Calculated properties

wurtzite zinc telluride by HSE06@PBE -> theoretical band gap 2.22 eV [expt.: ZnTe (P63mc): band gap 2.3 eV (nanostructure, micro-photoluminescence of single nanowires at room temperature)]
α-tungsten trioxide (P4/nmm), +1.5% biaxial (001) strain at constant perpendicular cell length by GGA-PBEsol (remark: doubtful) -> average electron effective mass 0.24 m₀ [expt.: unstrained WO3 (P21/c): electron mass 0.9 m_e (298 K, approximate value)]
Fe$_{2}$PtNi (Pmmm), +1% isotropic strain within the (001) plane by GGA-PBEsol -> lattice parameter along the a axis 2.641 Å, unit-cell parameter b 3.648 Å, c lattice constant 5.120 Å, ρ 12.30 g/cc, mean nearest-neighbour distance 2.483 Å, shortest Pt nearest-neighbour distance 2.560 Å
Ag2PbTiO4 (I-4m2) by r²SCAN (remark: doubtful: it includes the strain energy of another functional's geometry) -> formation energy from the elements -1.38 eV per atom
NbPtS$_{4}$ (P2/m) by AM05 -> density of states N(E) averaged over approximately E$_{F}$ ± 0.2 eV 0.605 states/eV per atom
Ta$_{2}$S$_{5}$ (Cmmm), at 1.5 gigapascals by GGA-PBEsol -> density of states N(E) averaged over approximately E$_{F}$ ± 0.2 eV 0.531 states/eV per atom
t-zirconia, -0.5% strain applied along the [110] axis by PBE0@PBE -> theoretical direct gap E$_{g}$,dir 6.865 eV [expt.: ZrO2 (tetragonal, P42/nmc): smallest direct gap 5.87 eV (film, nanostructure, 5 nm layers in Al2O3 nanolaminate, Al2O3 absorption subtracted, optical transmission and reflection)]
Au$_{2}$WS$_{4}$ (P$\bar{4}$2m) by HSE06@PBE -> theoretical band gap 1.32 eV
ZrHf3Si4 (Pmm2) by PET-OMAD-S (machine-learned potential) -> lowest optical-branch frequency at the BZ center (negative for an imaginary mode) -100.1 cm-1
Li$_{8}$HfO$_{6}$ (R$\bar{3}$), +3.6% isotropic strain within the (0001) plane by GGA-PBEsol -> atomic volume 9.2 A^3/atom
AuZn3 (Pm-3m) by GGA-PBEsol -> lowest optical-branch frequency at the BZ center (negative for an imaginary mode) 79.91 cm-1
Cs2RbMn3F9 (P63/mmc) by PBE+U -> formation energy from the elements -3.01 eV per atom
LaZn3Si2 (P6/mmm) by GGA-PBE (remark: without LO-TO splitting) -> highest Γ-point phonon frequency 314 cm-1
VCoSi (F-43m) by GGA-PBEsol -> lowest optical-branch frequency at the BZ center (negative for an imaginary mode) 308.5 cm-1
beta-Zn2V2O7 (C2/m), at 3 GPa by PET-OMAD-S (machine-learned potential) -> atomic volume 11.7 A^3/atom [expt.: Zn2V2O7 (C2/m) at ambient pressure: volume 12.71 Å³/atom (diffraction)]
TiAgAl$_{2}$ (R3m) by PET-OMat-S (machine-learned potential) -> C$_{44}$ 33.86 GPa, Poisson's ratio from the Hill-averaged bulk and shear moduli 0.326, polycrystalline P-wave velocity 5.215 km/s, v$_{t}$ (polycrystal) 2.651 km/s, Debye temperature from elastic constants 345.1 K
Ti$_{3}$SeS$_{2}$ (Cm) by GGA-PBEsol (remark: doubtful) -> density of states N(E) averaged over approximately E$_{F}$ ± 0.2 eV 0.190 states/eV per atom
TaMo3S8 (P-6m2), -1.5% biaxial strain in the (0001) plane by GFN1-xTB (tight binding) (remark: doubtful: it relaxed to a cell whose proportions differ from the given one's by over 8%) -> atomic volume 17.2 A^3/atom
Cr$_{5}$B$_{2}$Si (I4/mcm) by WC -> density of states N(E) averaged over approximately E$_{F}$ ± 0.4 eV 0.994 states/eV per atom
W2MoSi6 (C2/m) by GGA-PBEsol -> shortest Mo nearest-neighbour distance 2.603 Å, distance from Mo to its farthest first-shell neighbor 2.621 Å
MnFeNi$_{6}$ (Pmm2) by MEAM (force field) -> Voigt–Reuss–Hill shear modulus 74.57 GPa, E$_{Hill}$ 196.3 GPa, Poisson's ratio from the Hill-averaged bulk and shear moduli 0.317, polycrystalline P-wave velocity 5.718 km/s, v$_{t}$ (polycrystal) 2.962 km/s, Debye temperature from elastic constants 439.8 K
WTiRu$_{2}$O$_{8}$ (P2/m), +1.5% strain applied along the [001] axis by r²SCAN -> atomic volume 10.8 A^3/atom
Cd2ZnSeTe2 (Imm2), +1% biaxial strain in the (100) plane by GGA-PBE -> reciprocal of the direction-averaged inverse hole effective mass 0.116 m₀, strain energy per atom 1.394 meV atom⁻¹, average in-plane stress (σ$_{xx}$ + σ$_{yy}$)/2 (tensile > 0) 0.711 GPa
Ga5P2As2Sb (I-4m2) by GFN1-xTB (tight binding) -> lowest optical-branch frequency at the BZ center (negative for an imaginary mode) 35.62 cm-1
Mg$_{2}$Cd$_{2}$S$_{3}$Se (Cmmm), +1% isotropic strain within the (010) plane by HSE03 -> theoretical direct gap E$_{g}$,dir 0.785 eV
Ag$_{2}$NiSn (Pm) by WC (remark: doubtful: it includes the strain energy of another functional's geometry) -> formation energy from the elements 0.02 eV per atom
Li6CdIn5 (P3m1), -0.8% biaxial strain in the (0001) plane by MACE-MPA-0 (machine-learned potential) -> atomic volume 19.6 A^3/atom
Ba2SrTi3O9 (P4/mmm), -3% uniaxial strain along [100] by r²SCAN -> atomic volume 12.3 A^3/atom
V2MnFe (P4/mmm) by LDA (remark: doubtful: it includes the strain energy of another functional's geometry) -> formation energy from the elements -0.24 eV per atom
defect chalcopyrite mercury gallium selenide, -2% isotropic strain within the (001) plane by r²SCAN -> reciprocal of the direction-averaged inverse hole effective mass 0.285 m₀, strain energy per atom 3.139 meV atom⁻¹, average in-plane stress (σ$_{xx}$ + σ$_{yy}$)/2 (tensile > 0) -0.938 GPa
Cd$_{2}$SeTe (R$\bar{3}$m), lattice fixed to that of Sn$_{2}$SeTe by revPBE -> density of states N(E) averaged over approximately E$_{F}$ ± 0.2 eV 0.362 states/eV per atom, Fermi-surface average of v$_{F}$ 3.577 10⁵ m/s
TiCrC$_{2}$ (R$\bar{3}$m) by r²SCAN (remark: doubtful: it includes the strain energy of another functional's geometry) -> formation energy from the elements -0.42 eV per atom